Computed values

Within DFT-HSE06, Fe_Sc in scandium aluminum nitride ScAl2N3 (space group No. 186) (1 out of 6) is found to have a calculated largest gap near E_F of 2.904 eV, a calculated HOMO-LUMO gap of 2.904 eV, a total spin magnetic moment of the cell of 5 μ_B and a maximum local spin moment of 3.624 μ_B.
AlOCl (space group No. 59) was studied in r2SCAN+D4, where its calculated largest gap near E_F equals 6.634 eV and its calculated HOMO-LUMO gap equals 6.634 eV.
Within DFT-PBE, tetragonal BaTiO3 (space group P4mm) is found to have a calculated largest gap near E_F of 1.844 eV and a calculated HOMO-LUMO gap of 1.844 eV. As measured, it has a band gap of 3.3 eV (perovskite, approximate).
Within DFT-HSE06, a neutral O vacancy in AlInO3 (space group R3c) (40-atom cell) is found to have a calculated largest gap near E_F of 2.744 eV and a calculated HOMO-LUMO gap of 2.744 eV.
Within DFT-HSE06, Cu2InAlO4 (space group P-3m1) is found to have a calculated largest gap near E_F of 2.207 eV and a calculated HOMO-LUMO gap of 2.207 eV.
O substituting for N (site 4 of 5) in Ga3Al2N5 (space group Cm) (20% O) was studied in LAK, where its calculated largest gap near E_F equals 1.865 eV and its calculated HOMO-LUMO gap equals 0.000 eV. In the lab, Al0.4Ga0.6N (alloy, wurtzite, P63mc) shows a band gap of 4.22 eV (film, 295 K, optical transmission).
Si7Ge (space group P-43m) was studied in DFT-HSE06, where its calculated largest gap near E_F equals 0.993 eV and its calculated HOMO-LUMO gap equals 0.993 eV.
Sn2Ge3Si3 (space group No. 156) was studied in r2SCANh, where its calculated largest gap near E_F equals 0.230 eV and its calculated HOMO-LUMO gap equals 0.230 eV.
MgGeO3 (space group No. 12) was studied in PBE+D3(BJ), where its calculated largest gap near E_F equals 2.935 eV and its calculated HOMO-LUMO gap equals 2.935 eV. When MgGeO3 (Pbca) is measured, the optical gap is 5.68 eV (polycrystal, 295 K, diffuse reflectance).
Within DFT-PBE, Ge3Si3N8 (space group No. 174) is found to have a calculated largest gap near E_F of 3.268 eV and a calculated HOMO-LUMO gap of 3.268 eV.
Within DFT-HSE06, Bi_Te in Cd3ZnSe3Te (space group No. 156) (1 out of 4) (remark: doubtful: the step to a band edge, which was taken from another method's bands, may not hold here) is found to have a calculated largest gap near E_F of 0.481 eV.
the cadmium indium gallium oxide Cd2In3GaO8 (space group No. 166) was studied in PBE+D3(BJ), where its calculated largest gap near E_F equals 1.079 eV and its calculated HOMO-LUMO gap equals 1.079 eV.
Within DFT (LDA), SnGeO4 (space group No. 65) is found to have a calculated largest gap near E_F of 1.094 eV and a calculated HOMO-LUMO gap of 1.094 eV.
Within DFT-r2SCAN, Cl_O in rutile GeO2 (1 out of 16) is found to have a calculated largest gap near E_F of 1.528 eV and a calculated HOMO-LUMO gap of 0.000 eV. In experiments on undoped GeO2 (rutile, P42/mnm), the band gap is 4.6 eV (single crystal, spectroscopic ellipsometry).
Se_Cl (next to 1 Mg and 2 Zn) in a sheet of magnesium zinc chloride Mg2ZnCl6 (1 out of 18) was studied in DFT-PBE, where its calculated largest gap near E_F equals 3.353 eV and its calculated HOMO-LUMO gap equals 0.551 eV.
Within HSE06@PBE, a neutral Cd-on-Mg antisite (site 2 of 2) in Mg2CdZn2O5 (space group R3m) (30-atom cell) is found to have a calculated largest gap near E_F of 2.003 eV and a calculated HOMO-LUMO gap of 2.003 eV.
Within PBE+D3(BJ), Te substituting for Br in CsCl-type CsBr (space group Pm-3m) (1 in 16) is found to have a calculated largest gap near E_F of 3.447 eV and a calculated HOMO-LUMO gap of 0.000 eV. Experiment gives undoped CsBr (CsCl type, Pm-3m) a band gap of 7.3 eV (mostly low-temperature values).
Within HSE06+D3(BJ)-ATM, Cl_Br in Te6O11Br2 (space group No. 63) (1 out of 4) is found to have a calculated largest gap near E_F of 3.696 eV and a calculated HOMO-LUMO gap of 3.696 eV.
Within PBE0@PBE, Se_F (next to 2 Cs and 4 Rb) in cesium rubidium fluoride Cs2RbF3 (space group No. 69) (biaxial ε_∥ = -1.2% in (110) ({100} in cubic indices), 1/15 substitution) is found to have a calculated largest gap near E_F of 3.102 eV, a calculated HOMO-LUMO gap of 2.530 eV, a total spin magnetic moment of the cell of 1 μ_B and a maximum local spin moment of 0.354 μ_B.
Within HSE06@PBE, GaAl3O6 (space group R3) is found to have a calculated largest gap near E_F of 6.312 eV and a calculated HOMO-LUMO gap of 6.312 eV. Experimentally, GaAl3O6 (alloy, R-3c) has a band gap of 7.88 eV (film, XPS energy-loss onset).
Within optB88-vdW, the lead cadmium telluride Pb5CdTe6 (space group No. 2) (remark: doubtful) is found to have a calculated largest gap near E_F of 0.691 eV and a calculated HOMO-LUMO gap of 0.691 eV.
Within DFT-HSE06, Sb_Se (site 1 of 2) in Ga4TeSe2S (space group No. 156) (1 out of 8) (remark: doubtful) is found to have a calculated largest gap near E_F of 1.161 eV, a total spin magnetic moment of the cell of 0.000 μ_B and a maximum local spin moment of 0.122 μ_B.
Neutral V_S in rock salt CaS (space group No. 225) (32-atom host supercell) was studied in HSE06@PBE, where its calculated largest gap near E_F equals 2.662 eV and its calculated HOMO-LUMO gap equals 0.885 eV. When undoped CaS (cubic, Fm-3m) is measured, the band gap is 4.52 eV (single crystal, indirect, optical absorption).
Within DFT-PBEsol, neutral Li_i in cubic WO3 (32-atom host supercell) is found to have a calculated largest gap near E_F of 0.665 eV and a calculated HOMO-LUMO gap of 0.000 eV. As measured, undoped WO3 (P21/c) has a band gap of 2.6 eV (bulk).
the hafnium tin sulfide HfSnS4 (space group No. 164) was studied in HSE06@PBE, where its calculated largest gap near E_F equals 1.953 eV and its calculated HOMO-LUMO gap equals 1.953 eV.
Within DFT-PBE, neutral Y_Ta in M'-type YTaO4 (24-atom host supercell) is found to have a calculated largest gap near E_F of 3.662 eV and a calculated HOMO-LUMO gap of 0.190 eV. When YTaO4 (P2/c) is measured, the optical gap is 5.1 eV (at an unstated temperature, from absorption and luminescence, on a powder).
A sheet of ZrSSe was studied in HSEsol, where its calculated largest gap near E_F equals 1.328 eV and its calculated HOMO-LUMO gap equals 1.328 eV.
Neutral Cu_i in wurtzite AlAs (space group No. 186) (36-atom host supercell) was studied in DFT-PBEsol, where its calculated largest gap near E_F equals 0.388 eV and its calculated HOMO-LUMO gap equals 0.000 eV. In experiments on undoped AlAs (zincblende, F-43m), the band gap is 2.15 eV (300 K, indirect, excitonic gap, photoluminescence).
Mo2S3Se (space group No. 31) was studied in rVV10, where its calculated largest gap near E_F equals 0.715 eV and its calculated HOMO-LUMO gap equals 0.715 eV. Measurements on Mo2S3Se (alloy, P63/mmc) find an optical gap of 1.79 eV (1 layer, photoluminescence).
Within DFT-r2SCAN, In2Al2P3As (space group No. 160) is found to have a calculated largest gap near E_F of 1.724 eV and a calculated HOMO-LUMO gap of 1.724 eV.
Within DFT-PBEsol, Cd_Ga (site 2 of 2) in gallium aluminum arsenide Ga2AlAs3 (space group No. 186) (1 out of 12) is found to have a calculated largest gap near E_F of 0.457 eV and a calculated HOMO-LUMO gap of 0.000 eV.
Within RPBE, In_Hf in hafnon (HfSiO4) (1 out of 6) is found to have a calculated largest gap near E_F of 4.582 eV and a calculated HOMO-LUMO gap of 0.000 eV. Experiment gives undoped HfSiO4 (amorphous) a band gap of 6.0 eV.